First-principles data

| Compound | Space group | System | Method | Remark | Result | expt. |
|---|---|---|---|---|---|---|
| intermetallic Li8Pb3 | C2/m, monoclinic | Cd incorporated on the Pb sublattice (14-fold site), 1-in-9 replacement | r2SCAN+SOC | - | near-Fermi-level density of states (DOS, window half-width ≈ 0.4 eV) 0.232 states/eV per atom | - |
| GeI2 (germanium(II) iodide) | P-3m1, trigonal | - | rev-vdW-DF2 | - | unit cell dimension a 4.238 Å; c 20.87 Å; mass density 5.009 g/cm^3; ⟨dNN⟩ 3.017 Å; average layer spacing d_avg 6.958 Å | - |
| SnSe | P21/m | sheet, 1 layer | rVV10 | - | formation energy -0.31 eV per atom | - |
| intermetallic Pd5Zn4Al(110) surface | P4/mmm, tetragonal | 6.6 Å thin film | HSE | - | near-Fermi-level density of states (DOS, window half-width ≈ 0.2 eV) 0.299 states/eV per atom | - |
| Hf3IrAl3Si2 | P-62m | (10-10) surface, 5.7 Å film | HSE | - | WF 3.54 eV | - |
| NbWSe3Te | P3m1 | Sb substituting for Te (site 2 of 2), 1 in 6 | r2SCAN+rVV10 | - | near-Fermi-level density of states (DOS, window half-width ≈ 0.4 eV) 0.535 states/eV per atom | - |
| orthorhombic perovskite potassium trifluoromanganate | Pnma, orthorhombic | Fe incorporated on the Mn sublattice, 1-in-8 replacement | r2SCAN+rVV10 | not the ground state; doubtful: it includes the strain energy of another functional's geometry | substitution energy E_sub 1.68 eV | - |
| intermetallic Y2RhPt5 | Pbam, orthorhombic | neutral Pt vacancy defect (site 2 of 3), supercell size: 32 atoms, reference: pure elements | MACE-MPA-0 (machine-learned potential) | - | E_f 1.68 eV | - |
| MgYPd5As2 | P4/mmm | - | r²SCAN | - | formation energy -0.77 eV per atom | - |
| Ba3MoO6 (barium molybdenum oxide) | C2/m, monoclinic | - | GGA-PBEsol | without LO-TO splitting | highest optical phonon frequency at Γ 747 cm-1 | - |
| Ni3ZnC | Pm-3m | Al substituting for Zn, 1 in 8 | r²SCAN | - | unit cell dimension a 3.733 Å; mean distance between the dopant and its 12 nearest neighbours 2.575 Å; change in cell volume per atom 0.128 % | - |
| intermetallic Rh3Sn7 | Im-3m, cubic | neutral Sn vacancy defect (4-fold site), 40-atom cell, Rh-rich growth conditions | r2SCAN+D3(BJ)-ATM | doubtful | E_f 0.18 eV | - |
| intermetallic NbCuIn2 | P4/mmm, tetragonal | Ti incorporated on the Nb sublattice, 1-in-8 replacement | r²SCAN | - | unit cell dimension a 4.232 Å; c 4.010 Å; mean distance between the dopant and its 12 nearest neighbours 2.927 Å; change in cell volume per atom -0.169 % | - |
| ScPdSi (scandium palladium silicide) | - | (11-20) film, approximately 11 Å thick, indexed in the ordered unit cell, with Au on the outermost Pd sites | GGA-PBEsol | - | ⟨dNN⟩ 2.571 Å; geometric thickness (center to center of the outermost atoms) 8.542 Å; nearest-neighbour distance from a substitution site to the rest of the slab 2.532 Å | - |
| RuSe2 (ruthenium diselenide) | C2/m, monoclinic | - | r2SCAN+rVV10 | doubtful: it includes the strain energy of another functional's geometry | formation energy -0.40 eV per atom | RuSe2 (Pa-3): formation enthalpy -160 kJ/mol (at 298 K, from decomposition pressures) |
| intermetallic HfCoAl5 | P4/mmm, tetragonal | neutral antisite Co on the Al sublattice (12-fold site), supercell size: 28 atoms, reference: pure elements | PET-OMat-S (machine-learned potential) | - | E_f -0.38 eV | - |